In(101) contact to monolayer InSe by r2SCAN+rVV10 => unrelaxed work of adhesion 0.355 J m-2, interfacial separation d_int 3.21 Å, work function Φ of the contact 3.93 eV, vacuum level change (sheet-covered minus bare surface) 0.320 eV
monolayer PtSe2 on W(111) by r2SCAN+rVV10 with HSE06 band edges (remark: the sheet didn't stay whole; this method failed a lab check: a barrier's change between two contacts, against spectra) => n-type Schottky barrier 1.57 eV, p-type Schottky barrier 0.173 eV
Fm-3m Pt(111) on R-3c Ga2O3(0001) by r2SCAN+rVV10 => shortest interatomic distance across the interface 2.48 Å, interface dipole barrier 0.557 eV
Y6CN2 (C2/m) by r2SCAN+rVV10 => relative mass increase Δm/m0 for the first Mg uptake step 8.5 %
Au(111) contact to monolayer Sb2Te3 by r2SCAN+rVV10 => unrelaxed work of adhesion 0.763 J m-2, interfacial separation d_int 2.71 Å, work function Φ of the contact 5.35 eV, vacuum level change (sheet-covered minus bare surface) -0.925 eV
Al2O3(01-12) (R-3c)/NiWO4(120) (P2/c) junction, coincidence cell 2 by r2SCAN+rVV10 with HSE06 band edges => barrier height for holes going from Al2O3 to NiWO4 -1.44 eV, barrier height for electrons going from NiWO4 to Al2O3 2.87 eV
AlP(001) covered by Au by r2SCAN => interfacial energy 0.507 J m-2
P63/mmc Ru(10-11) on Cm ScAl3N4(010) [wurtzite (11-20)] by r2SCAN+rVV10 => shortest interatomic distance across the interface 2.11 Å, interface dipole barrier 1.53 eV
LaS(100) (Fm-3m) on top of NiSi2(110) (Fm-3m) by r2SCAN+rVV10 => W_sep 1.76 J m-2, shortest interatomic distance across the interface 2.83 Å, Φ(LaS) − Φ(NiSi2) -2.69 eV
I4/mcm Ta2Ni(101) on P2/c ZnWO4(110) by r2SCAN+rVV10 (remark: this method failed a lab check: work of separation) => W_sep 2.62 J m-2
CaGe2O5(10-1) (P-1) on top of TiO2(101) (I41/amd) by r2SCAN+rVV10 => W_sep 1.34 J m-2, shortest interatomic distance across the interface 1.85 Å, interface dipole barrier -0.902 eV
Bi2GeO5 (Cmc21) by r2SCAN => magnetic moment 0.0 μ_B/atom
Ta4Ni2O (Fd-3m) by r2SCAN => K0 255 GPa
F-43m InP(100) on P4/nmm BaHfN2(001) by r2SCAN+rVV10 => W_sep 1.61 J m-2, shortest interatomic distance across the interface 1.73 Å, interface dipole barrier 4.28 eV
Au(111) (Fm-3m) on top of LaAlO3(11-20) (R-3c) by r2SCAN+rVV10 => shortest interatomic distance across the interface 2.33 Å, interface dipole barrier 0.916 eV
P42/mnm ZnSb2O6(100) on Pm-3m KZnF3(100) by r2SCAN+rVV10 => W_sep 1.06 J m-2, shortest interatomic distance across the interface 1.93 Å, interface dipole barrier 1.69 eV
Ta8CoSi3 (Cmme) by r2SCAN => density ρ 13.87 g/cm³, energy relative to competing phases 31 meV/atom, energy of cohesion 7.37 eV atom⁻¹, DOS at the Fermi level 0.56 per eV per atom
Pt(111) contact to monolayer ZrS2 by r2SCAN+rVV10 with HSE06 band edges (remark: this method failed a lab check: a barrier's change between two contacts, against spectra) => n-type Schottky barrier 0.758 eV, p-type Schottky barrier 1.23 eV
TiH2(101) (I4/mmm) on top of AlN(11-20) (P63mc) by r2SCAN+rVV10 (remark: this method failed a lab check: work of separation) => W_sep 1.58 J m-2
Hf(0001) on Hf-ended SrHfO3(101) (orthorhombic perovskite structure) by r2SCAN+rVV10 (remark: this method failed a lab check: a work of adhesion's change between two substrates) => W_sep 2.03 J m-2, W_adh (upper limit 2 × metal surface energy) 2.03 J m-2, contact angle 93.5 °
KF(100) (Fm-3m) on top of SrTiO3(100) (Pm-3m), coincidence cell 3 by r2SCAN+rVV10 => W_sep 1.45 J m-2, shortest interatomic distance across the interface 2.05 Å, interface dipole barrier -2.32 eV
In0.625Al0.1875Ga0.1875As/In0.3125Al0.6875As0.9375P0.0625 interface, (001) orientation, at the in-plane lattice constant of InP by HSE06 + spin-orbit coupling => barrier height for electrons going from In0.625Al0.1875Ga0.1875As to In0.3125Al0.6875As0.9375P0.0625 0.667 eV, barrier height for holes going from In0.625Al0.1875Ga0.1875As to In0.3125Al0.6875As0.9375P0.0625 0.208 eV, theoretical bandgap of In0.625Al0.1875Ga0.1875As 0.856 eV, theoretical bandgap of In0.3125Al0.6875As0.9375P0.0625 1.73 eV
LaCuBeSi2S7 (P31) by r2SCAN => K0 40 GPa
Sr(BF4)2 (P-4n2) by r2SCAN => atomic volume 15 Å³ per atom; vs observed: Sr(BF4)2 (Pbca): volume = 14.03 Å³/atom (296 K, diffraction)
ZrO2(001) (P42/nmc) contacted by TiSb2(101) (I4/mcm) by r2SCAN+rVV10 with HSE06 band edges (remark: this method failed a lab check: a barrier's change between two metals on one substrate) => n-type Schottky barrier 1.02 eV, p-type Schottky barrier 4.67 eV
BaF2(111) (Fm-3m) on top of AgScO2(01-12) (R-3m), coincidence cell 2 by r2SCAN+rVV10 => W_sep 0.721 J m-2, shortest interatomic distance across the interface 2.08 Å, interface dipole barrier -0.909 eV
AuV on amorphous ZrO2 by r2SCAN (remark: a learned potential made the glass) => work function of the separated electrode 4.18 eV, unrelaxed W_sep 2.15 J m-2
Ti(0001) (P63/mmc) on top of K2O(111) (Fm-3m), coincidence cell 2 by r2SCAN+rVV10 => shortest interatomic distance across the interface 3.71 Å, interface dipole barrier 2.50 eV
KMgF3(100) (Pm-3m) on top of BaO2(001) (I4/mmm) by r2SCAN+rVV10 => W_sep 1.00 J m-2, shortest interatomic distance across the interface 2.08 Å, interface dipole barrier 0.487 eV
YGa3 (Pm-3m) by r2SCAN => density ρ 6.46 g/cm³, energy relative to competing phases 53 meV/atom, energy of cohesion 3.70 eV atom⁻¹, DOS at the Fermi level 0.43 per eV per atom
Cr5B6 (Cmmm) by r2SCAN => density ρ 6.07 g/cm³, energy relative to competing phases 14 meV/atom, energy of cohesion 5.35 eV atom⁻¹, DOS at the Fermi level 0.47 per eV per atom
Na2O(110) (Fm-3m) on top of Cs2O(10-14) (R-3m) by r2SCAN+rVV10 => W_sep 0.523 J m-2, shortest interatomic distance across the interface 2.27 Å, interface dipole barrier 1.61 eV